1. gas-phase dissociative electron attachment e⁻ + InMe(OMe)2 → InMe(OMe)⁻ + OCH3: r2SCAN-D4//ωB97X-D3(BJ) (remark: not checked against measurements) thermochemical threshold energy at 0 K 1.18 eV
2. cubic AlSb, gallium substitutional on aluminum (GaAl), neutral: DFT-HSE06 on-site force constant of Ga (in any direction) 8.0 eV/Å²
3. one Y atom on free-standing pristine monolayer 1T-PtS2, at the transition state for passing through: r2SCAN+rVV10 distance from the sheet's mid-plane 1.29 Å, Bader charge of Y 1.94 e, Hirshfeld moment of Y 0.02 μB, net spin moment 1 μB, shortest Y-S distance 2.64 Å, shortest Y-Pt distance 2.65 Å
4. non-crystalline InGaZnO4, O atom (bonded to 2 In and 2 Ga; to 1 In and 2 Ga without the defect; 3.85 Å from the defect) at an O vacancy (charge 0; the missing O was bonded to 2 Ga and 1 Zn; nearest metals Ga at 1.1 Å, Zn at 2.1 Å, Ga at 2.8 Å, Ga at 3.0 Å and Ga at 3.2 Å): LAK on r2SCAN geometries (remark: such values missed their lab check; a learned potential made the glass) quadrupole coupling C_Q of ¹⁷O -3.90 MHz
5. 4H-SiC, complex formed by a boron substitutional on silicon and a carbon self-interstitial (B(Si)–C(i)), 4H polytype, charge +1, Cs symmetry, local vibrational mode: the 2nd highest of 5: DFT-r2SCAN isotope shift of the harmonic wavenumber (¹³C in place of ¹²C at the defect's C) -23.1 cm-1
6. Ce-alloyed polar Pca2₁ HfO2 with Ce on 6.25% of cation sites, stress-free, one quasi-random Hf30Ce2O64 cell: DFT-r2SCAN (remark: not checked against measurements) Hill bulk modulus 217 GPa, Hill shear modulus 112 GPa
7. I in place of one Zr atom 4.3 Å below the Si-terminated ZrSi2(021) surface, axes c < a < b, I relaxes off the site: RPBE on rescaled rev-vdW-DF2 geometries (remark: the same calculation in rev-vdW-DF2 missed its lab check on pure metals) substitution energy (I taken from gaseous HI minus ½ H2, Zr returned to solid Zr) 6.75 eV
8. dimerized Si0.5Ge0.5(100)-(2×1) with all dimer atoms singly capped by hydrogen, etch step (*Ge)2(*SiH)GeH + NF2(g) → (*Ge)2(*SiH)Ge• + NHF2(g) (NF2• taking H), 1.22 nm² cell: HSE06-D3(BJ)//r2SCAN+rVV10 with a CCSD(T) cluster correction (remark: not checked against measurements; one random arrangement of the alloy) adsorption energy before reaction (negative if bound) -0.11 eV, reaction energy (from the separated reactants to the separated products) -0.18 eV, reaction energy (from the separated reactants to the adsorbed products, before desorption) -0.36 eV, desorption energy of the gaseous product 0.18 eV
9. β-Si3N4 (0001) surface with NH2 and NH densities of 6.0 and 6.0 nm⁻², respectively, reaction N-TaCl4* + NH3 → N-TaCl3(NH2)* + HCl (co-reactant's ligand exchange; following N-H* + TaCl5 → N-TaCl4* + HCl; the grafted Ta is bonded to one N of the surface; one surface proton has also moved), 1.50 nm² cell: r2SCAN+rVV10 (remark: this method missed its lab check on barriers; the saddle may be that of another motion) activation barrier (from the adsorbed state) 1.17 eV, transition-state energy (relative to the separated reactants) 0.25 eV, reverse barrier (from an intermediate) 0.45 eV
10. the reaction Ru(CH2CHCHCH2)(PhEt)(g) + 8 H2O(g) → Ru(s) + PhEt(g) + 4 CO2(g) + 11 H2(g), PhEt: ethylbenzene: rev-vdW-DF2 (remark: this method missed its lab check, putting depositions too far uphill) electronic reaction energy 2.35 eV, reaction free energy with each gas at 1 bar (200 °C) -3.30 eV, reaction free energy with each gas at 1 bar (300 °C) -4.08 eV, reaction free energy with each gas at 1 bar (400 °C) -4.89 eV
11. CH2NH2* → CH2* + NH2* on hex. MoSi2(10-11) (Si-term.): optB88-vdW//rev-vdW-DF2 (remark: the same calculation in rev-vdW-DF2 missed its lab check; the surface itself rearranges) activation barrier from the adsorbed reactant 1.18 eV
12. gas-phase ion-pair formation e⁻ + SiMe2(OiPr) → SiMe(OiPr)⁺ + CH3⁻ + e⁻: ωB97M-V//ωB97X-D3(BJ) (remark: not checked against measurements) thermochemical threshold energy at 0 K 9.77 eV
13. dissociative ionization of gaseous CHCl2I into CHClI + Cl⁺ + 2 e⁻ by electron impact: B2GP-PLYP-D3(BJ)//ωB97X-D3(BJ) (remark: this method's mean absolute error is over its lab check's limit) thermochemical threshold energy at 0 K 15.95 eV
14. (301)-oriented cubic NiAl surface [Pm-3m], unreconstructed, vicinal to Al-ended (100), second lowest-energy edge termination in PBEsol at midway chemical potentials, whose least coordinated atom is Al with 6 neighbours, with 0.5 more Al atoms per period than the crystal and its terraces would have: r2SCAN+rVV10 on rescaled PBEsol geometries (remark: not checked against measurements) work function 4.29 eV [lab value: NiAl (CsCl structure (B2), Pm-3m): work function = 4.81 eV ((110) face, photoemission low-energy cutoff)]
15. B4 ZnO, phosphorus substitutional on oxygen (PO), charge -1, no free-carrier scattering, 1e20 defects/cm³: HSE06 (partly with r2SCAN force constants) + T-matrix and Boltzmann transport (remark: the same calculation in r2SCAN missed its lab check on dopants that give free carriers; the defect's scattering is probably a little low; the change in the bonds probably reaches beyond the atoms calculated; the longest shear waves are probably too slow) mean phonon-defect scattering rate from the force-constant change alone (0.5 THz) 0.032 ns⁻¹, mean phonon-defect scattering rate from the force-constant change alone (1 THz) 0.50 ns⁻¹
16. Ge dangling bond (backed by two O and one Ge) with added F near the interface of GeO2 on Ge(001) (model 2), 1.2 Å into the amorphous GeO2 from interface 1: DFT-HSE06 (remark: one site in one model; the site was built around H, so may be tight; a lower structure may be missing; not checked against measurements) binding energy (positive if bound) relative to a free F atom (charge 0 before and after) 4.96 eV, binding energy (positive if bound) relative to a free F atom (Fermi level at the VBM of Ge) 4.35 eV, binding energy (positive if bound) relative to a free F atom (Fermi level at mid-gap of Ge) 4.68 eV, binding energy (positive if bound) relative to a free F atom (Fermi level at the CBM of Ge) 4.68 eV